DFT results

Within PBE+D3, ordered GaTe0.25Se0.75 (P3m1, No. 156) is found to have a m_e* of 0.09 m_e.
spinel CdGa2O4 (biaxial ε_∥ = +0.5%, (001) plane) was studied in GGA-PBEsol, where its strain energy equals 0.151 meV atom⁻¹ and its direction-averaged in-plane stress σ_ip (positive for tension) equals 0.617 GPa.
Within MACE-MPA-0 (machine-learned potential), CaMnS3 (P63mc) (remark: without LO-TO splitting) is found to have a highest phonon wavenumber at q = 0 (without LO–TO splitting) of 349 cm^-1.
half-Heusler TaFeSb (F-43m, No. 216) was studied in GLLB-SC, where its reciprocal of the direction-averaged inverse hole effective mass equals 0.909 m_e.
Ta3CP2 (Amm2, No. 38) was studied in r²SCAN, where its theoretical bandgap equals 0.0 eV.
Ba2CoSi2O7 (P-421m, No. 113) (↑↓↑↓ spin stacking of (100) planes) was studied in GGA-PBEsol, where its magnetization M equals 0.0 μB per atom.
ordered HgS0.2Te0.8 (R3m, No. 160) was studied in Stillinger-Weber (force field), where its B_0 equals 46 GPa.
HfNbV2Se8 (P2/m) was studied in revPBE (remark: doubtful: the cells may differ in a second way, such as a distortion that only some of them made, so their differences needn't come from the stated change), where its electronic DOS in a window of about ±0.4 eV centered on the Fermi energy equals 0.490 states/eV per atom, its spin polarisation near the Fermi level equals 53.92 % and its highest spin magnetic moment among all atomic sites equals 1.378 μB.
AgSiF6 (P-1, No. 2) was studied in PET-MAD-S 1.6 (machine-learned potential), where its formation energy per atom equals -2.6 eV/atom.
Within MACE-MPA-0 (machine-learned potential), Be2ZnCdO4 (Pm) (-1.5% uniaxial strain along [100]) is found to have a strain energy of 1.076 meV atom⁻¹ and a uniaxial stress σ (positive in tension) of -2.295 GPa.
Hf4Zr3Sn (Pmm2) (-1.5% uniaxial strain along [010]) was studied in GGA-PBEsol, where its lattice constant a equals 3.212 angstrom, its lattice constant b equals 9.916 angstrom, its c equals 5.433 angstrom, its theoretical density equals 10.62 g/cm³, its mean NN distance equals 3.056 angstrom and its shortest Hf–X distance (X in the first shell) equals 3.026 angstrom.
Within PW91, AgCuAl (P3m1) is found to have an electronic DOS in a window of about ±0.2 eV centered on the Fermi energy of 0.304 states/eV per atom and an avg. Fermi velocity v_F of 9.486 10⁵ m/s.
Within GGA-PBEsol, CdCo2SiO6 (P-3m1, No. 164) is found to have an electronic DOS in a window of about ±0.2 eV centered on the Fermi energy of 0.520 states/eV per atom.
Within GGA-PBEsol, HfZrCN (P4/mmm, No. 123) (pressurized to 4.5 GPa) is found to have a lowest ω_opt(Γ) (< 0 if imaginary) of 191.1 cm^-1.
Ca2LaCP (P4mm, No. 99) was studied in LAK, where its mean atomic volume equals 26 A^3/atom.
Measurements on unstrained Al2O3 (R-3c) find a volume of 8.49 Å³/atom (diffraction). Within GGA-PBEsol, Al2O3 (R-3) (-0.8% biaxial strain in the (0001) plane) is found to have a mean atomic volume of 9 A^3/atom.
Hf3N4 (I-43d, No. 220) was studied in GGA-PBEsol, where its mean atomic volume equals 15 A^3/atom.
ZrMoS4 (P-6m2, No. 187) was studied in GFN1-xTB (tight binding) (remark: doubtful: it relaxed to a cell whose proportions differ from the given one's by over 8%), where its elastic stiffness coefficient c33 equals 76.10 GPa and its elastic stiffness coefficient c44 equals 7.13 GPa.
In the lab, In0.25Ga0.75Sb (alloy, F-43m) at ambient pressure shows a band gap of 0.5 eV (polycrystal, 300 K, electrical and optical). ordered In0.25Ga0.75Sb (Amm2, No. 38) (pressurized to 2 GPa) was studied in r²SCAN, where its theoretical E_g (direct) equals 0.179 eV.
Within GGA-PBEsol, BaSr2Nb3O9 (P4/mmm) is found to have a formation energy per atom of -3.0 eV/atom.
ordered In0.25Ga0.75Se0.75S0.25 (P3m1, No. 156) (biaxial ε_∥ = +0.8%, (0001) plane) was studied in PET-MAD-S 1.6+D3(BJ) (machine-learned potential), where its mean atomic volume equals 25 A^3/atom.
Within GGA-PBE, Pt2PdNiSi4 (Pm) is found to have an electronic DOS in a window of about ±0.2 eV centered on the Fermi energy of 0.302 states/eV per atom.
Within GGA-PBE, OsSnO (Pmn21) is found to have a theoretical E_g (direct) of 0.304 eV.
Within MACE-MPA-0 (machine-learned potential), Cu3HgC (Pm-3m, No. 221) (biaxial ε_∥ = +1.2%, (001) plane) is found to have a strain energy of 2.192 meV atom⁻¹ and a direction-averaged in-plane stress σ_ip (positive for tension) of 2.229 GPa.